First-principles data

With PBEsol, we obtain for FeCo2Ge2 in Pmma, no. 51 a resistivity at 300 K of 30.0 μΩ cm.
With PBEsol, we obtain for Fe7Co in R-3m, no. 166 a resistivity at 300 K of 9.8 μΩ cm.
With PBEsol with spin–orbit coupling, we obtain for MgIr2 in P6_3/mmc, no. 194 a resistivity at 300 K of 50.0 μΩ cm.
With PBEsol with spin–orbit coupling, we obtain for Ba2Bi in I4/mmm, no. 139 a resistivity at 300 K of 190.0 μΩ cm.
With PBEsol, we obtain for Ni3In in Pm-3m a resistivity at 300 K of 11.0 μΩ cm. In the lab, Ni3In (P63/mmc) shows a resistivity of 201 μΩ cm (film, 90 nm, in the basal plane, 300 K).
With r2SCAN, we obtain for D022 HfAl3 a resistivity at 300 K of 9.5 μΩ cm.
Calculations on SrPt2Si in P6222 with r2SCAN yield a resistivity at 300 K of 62.0 μΩ cm.
Calculations on Cr2VTe4 in C2/m, no. 12 with PBEsol yield a resistivity at 300 K of 150.0 μΩ cm.